Simulation summary

Crystal & Space group & Case & measured & Method & Remark & Result \\
\hline
NbWAl$_6$ & C2/m & (010) facet, 9.7 Å film & - & DFT (r2SCAN) & - & surface energy 1.89 J/m^2 \\
Ti6Bi2N & P-3m1 & (0001) surface, 9.6 Å film & - & DFT-PBEsol & - & work function φ 4.00 eV \\
Ag$_2$AsS$_3$ & Imm2 & - & - & DFT-PBEsol & - & formation energy from the elements -0.09 eV/atom \\
CaMg3B16 & Pm & - & - & MACE-MPA-0 (machine-learned potential) & - & bulk modulus 170 GPa \\
InGa$_4$P$_3$NSb & Cm & - & - & DFT (r2SCAN) & - & formation energy from the elements -0.28 eV/atom \\
Ga$_2$Al$_3$P$_3$Sb$_2$ & Imm2 & neutral antisite P on the Ga sublattice, 30-atom cell, from the pure elements & - & MACE-MPA-0 (machine-learned potential) & - & energy of formation 2.04 eV \\
Ca$_5$MgTeS$_5$ & Cm & - & - & hybrid DFT (HSE06) & doubtful: it includes the strain energy of another functional's geometry & formation energy from the elements -2.04 eV/atom \\
LaScTiIr2 & I-4m2 & - & - & r2SCAN+D3(BJ)-ATM & - & electronic density of states near the Fermi level (within about 0.2 eV) 0.894 states/eV per atom \\
PtZn3 & Pmmn & - & - & optB86b-vdW & doubtful: it includes the strain energy of another functional's geometry & formation energy from the elements -0.36 eV/atom \\
Sr$_3$NiAu & C2/m & - & - & PET-OMat-S (machine-learned potential) & - & polycrystalline shear modulus in the Voigt-Reuss-Hill approximation 11.91 GPa; Hill Young's modulus E$_H$ 29.16 GPa; ν$_H$ 0.224; longitudinal wave velocity of the polycrystalline aggregate 2.582 km s⁻¹; shear sound speed (polycrystalline) 1.540 km s⁻¹; θ$_D$^el 156.2 K \\
ZrNiCuSi$_2$ & I$\bar{4}$m2 & (100) facet, 5.6 Å film & - & r2SCAN+rVV10 & - & surface energy 2.52 J/m^2 \\
stannite Ag$_2$CdGeSe$_4$ & I$\bar{4}$2m & Hg substitutional on Ag, 1 in 8 & - & r2SCAN+SOC & - & energy of substitution 0.59 eV \\
TiTa2Mo6 & P-31m & (10-10) surface, 13.3 Å film & - & hybrid DFT (HSE06) & - & calculated energy gap 0.00 eV \\
Cd3Hg2S3Se2 & C2 & (100) surface, 14.1 Å film & - & HSEsol & - & calculated energy gap 1.58 eV \\
LaPdGa$_2$Si & Imm2 & - & - & DFT-PBEsol & without LO-TO splitting & highest optical phonon frequency at Γ 336 1/cm \\
Sc4RhPd2Ga & R-3m & - & - & MACE-MPA-0 (machine-learned potential) & without LO-TO splitting & highest optical phonon frequency at Γ 214 1/cm \\
CuInCr4S8 & F-43m & - & ordered moment 2.54 μB (A-site ordered spinel (breathing pyrochlore), for Cr, 2 K, powder neutron diffraction) & DFT (r2SCAN) & - & highest spin magnetic moment among all atomic sites 2.912 Bohr magnetons \\
CaSc$_2$Pd$_2$ & P4/mbm & - & - & DFT (r2SCAN) & - & electronic density of states near the Fermi level (within about 0.4 eV) 0.786 states/eV per atom \\
Ni$_2$PtF$_8$ & C2/m & (110) facet, 10.8 Å film & - & hybrid DFT (HSE06) & not the ground state & ionisation energy 8.22 eV \\
Heusler MnRh$_2$Al & - & (110) facet, 6.3 Å film & - & PBEsol+DMFT & - & largest lasting magnetic moment of any d shell in the paramagnetic regime 4.058 Bohr magnetons; max. d-shell μ$_{inst}$ 4.144 Bohr magnetons \\
Br4 Cs2 I2 Pd1 & I4/mmm & neutral I on the Pd site, 36-atom supercell, elemental reference states & - & r2SCAN+D3(BJ)-ATM & doubtful: it includes the strain energy of another functional's geometry & energy of formation 1.83 eV \\
Sr$_2$SnO$_4$ & Pbam & neutral Sn monovacancy, 28-atom cell & - & DFT (r2SCAN) & - & highest spin magnetic moment among all atomic sites 0.849 Bohr magnetons \\
Mg2Pb3Se3S2 & Imm2 & - & - & DFT-PBEsol & - & formation energy from the elements -0.79 eV/atom \\
In$_2$PAs & Cm & (010) facet, 10.6 Å film & - & DFT (r2SCAN) & - & surface energy 0.64 J/m^2 \\